DFT results

SrLa2P2Cl2 (space group Cc), +1% biaxial strain in the (001) plane by PBEsol -> cell volume per atom 26 Å^3/atom
La₃Al (space group #221) by PBE+D3(BJ) -> cell volume per atom 29 Å^3/atom
Pt (space group Fm-3m), at 5 GPa by PET-OMAD-S (machine-learned potential) -> cell volume per atom 15 Å^3/atom; vs experimental value: Pt (Fm-3m) at ambient pressure: volume 15.08 Å³/atom (diffraction)
In5AlP2As4 (space group Pm), -2.4% biaxial strain in the (001) plane by PBE -> cell volume per atom 26 Å^3/atom
AlGaAs₂ (space group #216) by GFN1-xTB (tight binding) -> cell volume per atom 23 Å^3/atom
InAlGa₂O₆ (space group #8) by PBEsol -> cell volume per atom 11 Å^3/atom
B₂NP (space group #156), ε_[0001] = +2%, uniaxial by GFN1-xTB (tight binding) -> cell volume per atom 9 Å^3/atom
In₄PAs₂Sb (space group #160), -0.75% isotropic strain within the (0001) plane by PBE -> cell volume per atom 30 Å^3/atom